Task: estimate the HSE06 result for AgZn2GaSe4 [I-42m, tetragonal] (uniaxial strain ε = +1.2% along [110]).
Answer: lattice parameter a 5.887 angstrom, c 11.18 angstrom, density ρ 5.353 g/cm^3, mean NN distance 2.464 angstrom, shortest center-to-vertex distance in the Zn coordination polyhedron 2.483 angstrom and longest Zn bond length in the first coordination shell 2.491 angstrom
Experiment gives unstrained AgZn2GaSe4 (I-42m) a = 5.724, c = 11.337 Å (polycrystal, powder X-ray diffraction).